Li2SO (space group P63mc); MACE-MPA-0 (machine-learned potential); mean atomic volume 12.6 Å³ per atom
dyscrasite (Ag3Sb) (space group Pmm2); GGA-PBE; mean atomic volume 20.1 Å³ per atom [expt.: volume = 18.93 Å³/atom (diffraction)]
wurtzite AlN (space group P63mc), +1.6% uniaxial strain along [0001]; r²SCAN; mean atomic volume 10.5 Å³ per atom [expt.: unstrained AlN (P63mc): volume = 10.43 Å³/atom (diffraction)]
CaSr3 (space group Pm-3m); CHGNet 0.3.0 (machine-learned potential); mean atomic volume 51.6 Å³ per atom
trigonal GeSi3 (space group P3m1), at 2 GPa; GGA-PBEsol; mean atomic volume 20.3 Å³ per atom
MnCdSn2O6 (space group R3); MACE-MPA-0 (machine-learned potential); mean atomic volume 13.0 Å³ per atom
trigonal Zn6S3Te2Se (space group P31m); GGA-PBE; mean atomic volume 23.7 Å³ per atom
arsenopyrite FeAsS, -0.75% biaxial strain in the (001) plane; r²SCAN; mean atomic volume 14.0 Å³ per atom [expt.: unstrained FeAsS (P21/c): volume = 14.62 Å³/atom (diffraction)]
monoclinic Pb4Sn3Te7 (space group C2/m), +2% uniaxial strain along [100]; MACE-MPA-0 (machine-learned potential); mean atomic volume 34.7 Å³ per atom
Ge2BiSbTe5 (space group P3m1); rev-vdW-DF2; mean atomic volume 30.7 Å³ per atom
trigonal In3GaTe2Se2 (space group P3m1), +2.4% biaxial strain in the (0001) plane; PET-OMAD-S+D3(BJ) (machine-learned potential); mean atomic volume 29.8 Å³ per atom
hexagonal CdIn2GeO6 (space group P-6m2), at 7.5 GPa; r²SCAN; mean atomic volume 12.5 Å³ per atom
B82 Ni2In; GGA-PBEsol; mean atomic volume 13.8 Å³ per atom [expt.: volume = 13.56 Å³/atom (diffraction)]
orthorhombic MoO2 (space group Pbcn), at 5 GPa; GGA-PBE; mean atomic volume 10.8 Å³ per atom [expt.: MoO2 (P21/c) at ambient pressure: volume = 10.96 Å³/atom (diffraction)]
B2 SiRu; GGA-PBEsol; mean atomic volume 12.3 Å³ per atom
hexagonal Na2MgSn (space group P63/mmc); GGA-PBE; mean atomic volume 28.2 Å³ per atom [expt.: volume = 27.85 Å³/atom (293 K, diffraction)]
Sc2InAl3Cd3O12 (space group Cm); SevenNet-0 (machine-learned potential); mean atomic volume 12.4 Å³ per atom
rhombohedral Te3MoO12 (space group R-3); GGA-PBE; mean atomic volume 12.8 Å³ per atom
ScHf4N5 (space group I4/m), -2% uniaxial strain along [110]; GGA-PBE; mean atomic volume 11.5 Å³ per atom
orthorhombic TiPdSi2 (space group Pmc21), -3.6% uniaxial strain along [001]; GGA-PBEsol; mean atomic volume 14.3 Å³ per atom
orthorhombic Cd2Zn3O5 (space group Immm), at 4 GPa; MACE-MPA-0 (machine-learned potential); mean atomic volume 11.7 Å³ per atom
orthorhombic SnGeO4 (space group Pmn21), -1.6% biaxial strain in the (001) plane; PET-OMat-S (machine-learned potential); mean atomic volume 11.0 Å³ per atom
cubic SnHfO3 (space group Pm-3m), at 6 GPa; GGA-PBEsol; mean atomic volume 13.3 Å³ per atom
monoclinic LaSc4InN6 (space group C2/m); GGA-PBEsol; mean atomic volume 12.6 Å³ per atom